Computed values

We ran rMS-RPBEl on H incorporated on the O sublattice (site 1 of 3) in thortveitite-type calcium pyroarsenate (C2/m, #12) (substituted fraction x = 1/21) (remark: doubtful: it includes the strain energy of another functional's geometry) and found that its substitution energy is 2.92 eV.
When the MoYN3(010) surface (P21/m, #11) (t_film = 3.6 Å) is calculated with DFT-HSE06, the IP is 4.90 eV.
When the ZnLaCa(110) surface (I4mm, #107) (t_film = 12.7 Å) is calculated with r²SCAN+SOC, the work function φ is 2.86 eV.
We ran DFT-r2SCAN on P incorporated on the C sublattice (site 1 of 2) in Hf5C4O (C2/m, #12) (substituted fraction x = 1/12) and found that its substitution energy is 1.36 eV.
When Ge incorporated on the Sb sublattice in Ag3K3Sb2 (R-3m, #166) (substituted fraction x = 1/8) is calculated with rMS-RPBEl, the net spin magnetic moment per cell is 1 μB and the max. atomic spin moment ms is 0.207 μB.
We ran DFT-r2SCAN on Cl incorporated on the S sublattice in Pb3SSe2 (C2/c, #15) (substituted fraction x = 1/6) (remark: doubtful) and found that its substitution energy is -0.27 eV.
We ran DFT-PBEsol on neutral Ru on the Ti site (site 3 of 3) in Ru6NbTa2Ti3 (I4mm, #107) (24-atom supercell) and found that its density of states within about 0.4 eV of the Fermi energy is 0.666 states/eV per atom.
We ran DFT-HSE06 on W incorporated on the Ta sublattice (site 3 of 3) in Ta5CN4 (P-6m2, #187) (dopant: W, 5%) and found that its density of states within about 0.4 eV of the Fermi energy is 0.170 states/eV per atom.
We ran HSEsol on the Pb4CaS5(100) surface (Immm, #71) (t_film = 8.3 Å) and found that its calculated minimum direct energy gap is 2.293 eV.
We ran DFT-HSE06 on Pd2Cu7Al2Sn (Imm2) (remark: doubtful: it includes the strain energy of another functional's geometry) and found that its E_form is -0.32 eV/atom.
When the (110) surface of ZrTa3Ga2 (Fmm2) (6.7 Å film) is calculated with DFT-PBEsol, the density of states within about 0.2 eV of the Fermi energy is 0.929 states/eV per atom.
We ran r²SCAN+D3(BJ) on ordered Sb2Se0.5Te2.5 (Cm, #8) and found that its calculated widest DOS gap near the Fermi level EF is 0.290 eV and its calculated electronic gap between occupied and empty levels is 0.290 eV.
We ran DFT-PBEsol on FeCuSb (P4/nmm, #129) and found that its atomic volume is 15.3 Å3/atom.
We ran EV93 on ZnCuBa2O4 (P4/mmm, #123) and found that its density of states within about 0.4 eV of the Fermi energy is 0.099 states/eV per atom.
We ran optB88-vdW on Ru incorporated on the Pt sublattice (11-fold site) in Pt2Ge (P31m, #157) (substituted fraction x = 1/18) and found that its density of states within about 0.4 eV of the Fermi energy is 0.338 states/eV per atom.
We ran DFT-HSE06 on CdZr (P4/nmm, #129) and found that its density of states within about 0.2 eV of the Fermi energy is 0.626 states/eV per atom and its average vF is 4.515 10⁵ m/s.
When Si incorporated on the Al sublattice (12-fold site) in Al4Co (I4/mmm, #139) (substituted fraction x = 1/36) is calculated with mBEEF, the density of states within about 0.4 eV of the Fermi energy is 0.413 states/eV per atom.
When Hf2Ti4BiSb (P-1) is calculated with DFT-r2SCAN, the ρ_calc is 9.152 g/cm³, the ⟨dNN⟩ is 2.843 Å, the unit cell dimension a is 5.592 Å, the unit-cell edge length b is 5.593 Å, the unit cell dimension c is 10.39 Å and the mean separation ⟨d⟩ between antimony and its 9 closest neighbors is 2.921 Å.
When neutral Ag on the Si site in La2Ag2SiSn (P3m1, #156) (24-atom supercell) is calculated with DFT-PBEsol (remark: doubtful: the cells may differ in a second way, such as a distortion that only some of them made, so their differences needn't come from the stated change), the density of states within about 0.4 eV of the Fermi energy is 0.534 states/eV per atom.
We ran DD-r²SCANH on C incorporated on the Ga sublattice in chalcopyrite copper gallium sulfide (dopant: C, 25%) and found that its calculated widest DOS gap near the Fermi level EF is 1.364 eV, its calculated electronic gap between occupied and empty levels is 1.364 eV, its net spin magnetic moment per cell is 1 μB and its max. atomic spin moment ms is 0.451 μB. Measurements on CuGaS2 (I-42d) find a band gap of 2.53 eV (with an exciton binding energy of 29 meV added, extrapolated to 0 K, by photoluminescence, on a single crystal).
We ran DFT-r2SCAN on neutral Zn on the Ir site (next to 12 Ir) in ZnIr7 (Fm-3m, #225) (32-atom supercell) and found that its average outward breathing displacement of the defect's nearest neighbours is 0.024 Å and its maximum host-atom displacement is 0.024 Å.
We ran DFT-PBEsol on Sn4Pt3IrMn4 (P-43m, #215) and found that its magnetic moment per atom is 1.16 μB per atom.
When the Sr2Sb2Te(101) surface (I4/mmm, #139) (t_film = 12.5 Å) is calculated with HISS, the calculated band-gap energy is 0.50 eV.
We ran DFT-HSE06 on the AgMg3Ca2(10-10) surface (P63/mmc, #194) (t_film = 10.5 Å) (remark: doubtful: it includes the strain energy of another functional's geometry) and found that its γ_surf is 0.67 J/m^2.